Formula	Symmetry	Case	experiment	Method	Remark	Top optical phonon [cm-1]
triclinic TaScO4	P-1	+1.5% uniaxial strain along [100]	-	DFT (PBEsol)	without LO-TO splitting	786
hexagonal Ag6CS	P-6m2	-	-	SevenNet-l3i5 (machine-learned potential)	without LO-TO splitting	447
rhombohedral Ag2FI	R-3m	-	-	PET-MAD-S 1.6 (machine-learned potential)	doubtful: it relaxed to a cell whose proportions differ from the given one's by over 8%; without LO-TO splitting	155
YOI	P4/nmm	on the lattice of LaOI	-	PBE+D3(BJ)	without LO-TO splitting	444
monoclinic ordered Zr0.25Ti0.75Si	Pm	-	-	PET-OMat-S (machine-learned potential)	without LO-TO splitting	427
AlN	-	at 6 GPa	AlN (F-43m): highest zone-centre phonon = 646 cm⁻¹ (film, infrared spectroscopic ellipsometry)	r²SCAN+D4	without LO-TO splitting	767
tetragonal In3P2As	I-4m2	-	-	GFN1-xTB (tight binding)	without LO-TO splitting	339
Cs4PtPd	R-3m	-	-	r2SCAN meta-GGA	without LO-TO splitting	60
hexagonal MgCsCl3	-	-3.6% biaxial strain in the (0001) plane	-	DFT (PBE)	without LO-TO splitting	365
orthorhombic ordered W0.5Mo0.5	Cmme	+0.8% biaxial strain in the (001) plane	-	SevenNet-0 (machine-learned potential)	without LO-TO splitting	156
β-Si3N4	-	started as P63	highest zone-centre phonon = 1045 cm⁻¹ (beta, ceramic, 300 K, micro-Raman)	DFT (PBEsol)	without LO-TO splitting	1041
purple plague (Al2Au)	-	+1.6% uniaxial strain along [001]	-	DFT (PBEsol)	without LO-TO splitting	273
rhombohedral ordered Sc0.5In0.5N	R-3m	-	-	AM05	without LO-TO splitting	573
BeCo2O3	Imm2	-	-	MACE-MPA-0 (machine-learned potential)	not the ground state; without LO-TO splitting	646
hexagonal CuAl	P-6m2	+1.6% biaxial strain in the (0001) plane	-	SevenNet-l3i5 (machine-learned potential)	without LO-TO splitting	300
Cd2SeTe	P-4m2	-1.6% biaxial strain in the (001) plane	-	DFT (PBEsol)	without LO-TO splitting	170